Simulation summary

Task: estimate the PET-MAD-S 1.6 (machine-learned potential) result for Si2GeSn (P-4m2, #115).
Answer: lowest Γ-point phonon frequency excluding acoustic modes (imaginary reported as negative) 87.23 cm-1

Q: What does MACE-MPA-0 (machine-learned potential) give for GaInPSb (R3m)?
A: The lowest Γ-point phonon frequency excluding acoustic modes (imaginary reported as negative) is 47.40 cm-1.

Task: estimate the rev-vdW-DF2 result for BP (P-6m2, #187) (-2% biaxial strain in the (0001) plane).
Answer: lowest Γ-point phonon frequency excluding acoustic modes (imaginary reported as negative) 43.42 cm-1

Q: What does PET-MAD-S 1.6 (machine-learned potential) give for RuPdZnPb (P4mm, #99) (+0.8% biaxial strain in the (001) plane)?
A: The lowest Γ-point phonon frequency excluding acoustic modes (imaginary reported as negative) is 77.28 cm-1.

Task: estimate the DFT (PBE) result for V2Ni (Fm-3m) (at 3 GPa).
Answer: lowest Γ-point phonon frequency excluding acoustic modes (imaginary reported as negative) 224.8 cm-1

Q: What does PET-OMat-S (machine-learned potential) give for TaTi2VSi4 (Pmmm)?
A: The lowest Γ-point phonon frequency excluding acoustic modes (imaginary reported as negative) is -54.90 cm-1.

Q: What does DFT (PBE) give for Mg3SSeTe (P3m1, #156)?
A: The lowest Γ-point phonon frequency excluding acoustic modes (imaginary reported as negative) is 40.94 cm-1, the direction-averaged optical dielectric constant is 4.843 and the n_avg (long-wavelength limit, mean over directions) is 2.201.

Q: What does GFN1-xTB (tight binding) give for SnGe9 (Imm2)?
A: The lowest Γ-point phonon frequency excluding acoustic modes (imaginary reported as negative) is 44.60 cm-1.

Q: What does PET-MAD-S 1.6 (machine-learned potential) give for LiTaO3 (Pm-3m, #221)?
A: The lowest Γ-point phonon frequency excluding acoustic modes (imaginary reported as negative) is -231.1 cm-1.

Q: What does MACE-MPA-0 (machine-learned potential) give for Al5Co2MnNi2 (P4/mmm, #123)?
A: The lowest Γ-point phonon frequency excluding acoustic modes (imaginary reported as negative) is 93.19 cm-1.

Task: estimate the MACE-MPA-0 (machine-learned potential) result for CuGaBS4 (I-4, #82).
Answer: lowest Γ-point phonon frequency excluding acoustic modes (imaginary reported as negative) 97.36 cm-1

Q: What does PET-OMat-S (machine-learned potential) give for PdPtNi6 (Pmm2, #25)?
A: The lowest Γ-point phonon frequency excluding acoustic modes (imaginary reported as negative) is 99.80 cm-1.

Task: estimate the PET-OMat-S (machine-learned potential) result for BaMnSTe (Pmm2).
Answer: lowest Γ-point phonon frequency excluding acoustic modes (imaginary reported as negative) -62.57 cm-1

Q: What does PET-OMat-S (machine-learned potential) give for K2MoCl3Br3 (R3m, #160)?
A: The lowest Γ-point phonon frequency excluding acoustic modes (imaginary reported as negative) is -33.49 cm-1.

Task: estimate the r2SCAN meta-GGA result for AgAu2In (F-43m, #216).
Answer: lowest Γ-point phonon frequency excluding acoustic modes (imaginary reported as negative) 85.74 cm-1

Task: estimate the GFN1-xTB (tight binding) result for SnC9Si6 (P3m1).
Answer: lowest Γ-point phonon frequency excluding acoustic modes (imaginary reported as negative) -73.20 cm-1

Task: estimate the MACE-MPA-0 (machine-learned potential) result for WSeO6 (Pmma, #51) (remark: doubtful: it relaxed to a cell whose proportions differ from the given one's by over 8%).
Answer: lowest Γ-point phonon frequency excluding acoustic modes (imaginary reported as negative) -300.7 cm-1

Task: estimate the MACE-MPA-0 (machine-learned potential) result for SiSn (Fm-3m, #225) (+1.5% biaxial strain in the (001) plane).
Answer: lowest Γ-point phonon frequency excluding acoustic modes (imaginary reported as negative) 146.5 cm-1

Q: What does DFT (PBEsol) give for ScAl2GaO6 (R3)?
A: The lowest Γ-point phonon frequency excluding acoustic modes (imaginary reported as negative) is 193.3 cm-1, the direction-averaged optical dielectric constant is 3.991, the n_avg (long-wavelength limit, mean over directions) is 1.998 and the optical anisotropy Δn (ne − no) is -0.030.

Q: What does r2SCAN+rVV10 give for 2H-AlP?
A: The lowest Γ-point phonon frequency excluding acoustic modes (imaginary reported as negative) is 109.4 cm-1.

Q: What does DFT (PBEsol) give for In4P3As (I-42m, #121)?
A: The lowest Γ-point phonon frequency excluding acoustic modes (imaginary reported as negative) is 58.58 cm-1.

Q: What does PBE+D3(BJ) give for ZnSiN2 (P-6m2)?
A: The lowest Γ-point phonon frequency excluding acoustic modes (imaginary reported as negative) is -223.3 cm-1.

Task: estimate the MACE-MPA-0 (machine-learned potential) result for La2ZnVO6 (P4/mmm, #123).
Answer: lowest Γ-point phonon frequency excluding acoustic modes (imaginary reported as negative) -88.04 cm-1

Experiment gives PbZr0.5Ti0.5O3 (alloy, P4mm) a refractive index of 2.54 (film, ellipsometry at 633 nm). Experiment gives PbZr0.5Ti0.5O3 (perovskite, P4mm) an electronic permittivity of 5.64 (film, spectroscopic ellipsometry).
Q: What does DFT (PBE) give for Pb2ZrTiO6 (P4mm)?
A: The lowest Γ-point phonon frequency excluding acoustic modes (imaginary reported as negative) is 46.15 cm-1, the direction-averaged optical dielectric constant is 6.172, the n_avg (long-wavelength limit, mean over directions) is 2.484 and the optical anisotropy Δn (ne − no) is -0.085.

Q: What does DFT-LDA give for B2NP (R3m, #160) (+1% biaxial strain in the (0001) plane)?
A: The lowest Γ-point phonon frequency excluding acoustic modes (imaginary reported as negative) is 291.2 cm-1.

Q: What does DFT (PBEsol) give for ZnMnO3 (I4/mcm)?
A: The lowest Γ-point phonon frequency excluding acoustic modes (imaginary reported as negative) is -254.0 cm-1.

Task: estimate the PET-OMat-S (machine-learned potential) result for ThRu3Si2 (P6/mmm, #191).
Answer: lowest Γ-point phonon frequency excluding acoustic modes (imaginary reported as negative) 13.59 cm-1

Task: estimate the EAM (force field) result for PdNi2 (P-3m1, #164).
Answer: lowest Γ-point phonon frequency excluding acoustic modes (imaginary reported as negative) 83.86 cm-1

Task: estimate the PET-MAD-S 1.6+D3(BJ) (machine-learned potential) result for ScInN2 (R-3m).
Answer: lowest Γ-point phonon frequency excluding acoustic modes (imaginary reported as negative) 160.4 cm-1

Q: What does PET-OMat-S (machine-learned potential) give for Ga5C3N (P63mc, #186)?
A: The lowest Γ-point phonon frequency excluding acoustic modes (imaginary reported as negative) is 47.93 cm-1.

Task: estimate the PET-MAD-S 1.6 (machine-learned potential) result for BiScAlN3 (P3m1, #156).
Answer: lowest Γ-point phonon frequency excluding acoustic modes (imaginary reported as negative) 61.47 cm-1

Q: What does PBE+D3(BJ) give for ZrGeTe (P4/nmm) (-2.4% uniaxial strain along [001])?
A: The lowest Γ-point phonon frequency excluding acoustic modes (imaginary reported as negative) is 92.21 cm-1.